1. Be4FeSi (F-43m): AM05 lowest zone-center optical phonon frequency (negative if imaginary) 277.2 cm⁻¹
2. RuGe (Pnma): HSE06 theoretical band-gap energy 0.00 eV; vs experiment: RuGe (B20 cubic, P213): band gap = 0.15 eV (ceramic, electrical resistivity)
3. Al2TeSe, sheet: PBEsol (remark: doubtful) electron affinity (EA) 3.87 eV
4. Na4MgSi2Se6 (C2), -3% axial strain in the [100] direction: HSE06 (remark: doubtful) electron band mass 0.71 mₑ
5. C18H8N4O2 (C2/m), +2% axial strain in the [100] direction: HSE06+D3(BJ) (remark: doubtful) electron band mass 1.37 mₑ
6. Ru3PtNiAl5 (P4mm), +3% shear deformation between [001] and [100]: optPBE-vdW theoretical band-gap energy 0.00 eV
7. Ga3Al2N3P2 (Cm): SevenNet-l3i5 (machine-learned potential) formation energy per atom -0.49 eV/atom
8. Sr2NiWO6 (I4/m), +2% uniaxial strain along [001], other dimensions held: r2SCAN mean nearest-neighbour distance 2.081 angstrom, minimum distance from O to its nearest neighbors 1.924 angstrom, distance from oxygen to the furthest atom in its first coordination sphere 2.116 angstrom